Calculated properties

Q: What does MACE-MPA-0+D3(BJ) (machine-learned potential) give for Ba1 Mg1 O6 Ti2 in No. 25?
A: The bulk modulus is 60 GPa.

As measured, ZrO2 (tetragonal, P42/nmc) has a refractive index of 2.05 (film, visible region, approximate). As measured, unstrained ZrO2 (tetragonal, P42/nmc) has an electronic permittivity of 4.9 (average over directions).
Task: estimate the PBEsol result for t-ZrO2 ([100] axis strained uniaxially by +2%).
Answer: lowest optical phonon at the zone centre (negative if imaginary) 52.99 cm⁻¹, mean electronic relative permittivity 5.599 and long-wavelength refractive index (mean over directions) 2.366

Task: estimate the MACE-MPA-0 (machine-learned potential) result for Co3 Ge2 Mo3 Si1 in No. 174.
Answer: formation energy -0.24 eV/atom

In the lab, ThO2 (Fm-3m) shows a volume of 14.57 Å³/atom (diffraction).
Q: What does SevenNet-l3i5 (machine-learned potential) give for cotunnite-type ThO2?
A: The volume is 14.0 Å³/atom.

Task: estimate the LAK result for ordered Ta0.5Nb0.5N in No. 51 ([010] axis strained uniaxially by +0.5%).
Answer: density of states within about 0.2 eV of the Fermi level 0.146 states/eV per atom

Q: What does MACE-MPA-0 (machine-learned potential) give for LiTaO3 in P4/mbm?
A: The energy relative to the R3c structure is 92.26 meV/atom.

Q: What does PBEsol give for infinite-layer SrCuO2 in No. 123?
A: The formation energy is -1.81 eV/atom.

Q: What does PET-OMAD-S+D3(BJ) (machine-learned potential) give for Ag1 Cl4 In1 in No. 12 (ε_biax = -0.75% in the (100) plane)?
A: The lowest optical phonon at the zone centre (negative if imaginary) is 37.48 cm⁻¹.

Task: estimate the LDA result for Hf2 O8 Ti1 Zr1 in No. 111 ([100] axis strained uniaxially by -0.75%) (remark: doubtful).
Answer: electron effective mass 1.96 m_e

Task: estimate the rigid-ion Morse (force field) result for ordered Ge0.25Si0.75O2 in No. 5 (ε_biax = -1.2% in the (001) plane).
Answer: volume 14.0 Å³/atom

Task: estimate the PBEsol result for alpha-GeTe ([0001] axis strained uniaxially by +2.4%).
Answer: lowest optical phonon at the zone centre (negative if imaginary) 93.53 cm⁻¹

Q: What does PET-OMat-S (machine-learned potential) give for Hf1 Re3 V1 Zr1 in No. 186 (ε_biax = -1.5% in the (0001) plane)?
A: The energy relative to the unstrained cell is 10.48 meV/atom and the mean in-plane stress, positive in tension is -6.718 GPa.